Simulation summary

We ran r2SCAN meta-GGA on monoclinic Cs2NaFe3O6 (C2) and found that its volume is 16.8 Å³/atom.
We ran r2SCAN meta-GGA on K4PbO4 (P-1) and found that its volume is 20.8 Å³/atom. In experiments on it, the volume is 20.79 Å³/atom (diffraction).
We ran GGA-PBEsol on hexagonal ZrPd2Zn (P6_3/mmc) and found that its volume is 16.6 Å³/atom.
We ran HSEsol on monoclinic Cs2NaP7 (Cm) and found that its magnetic moment is 0.00 μB/atom.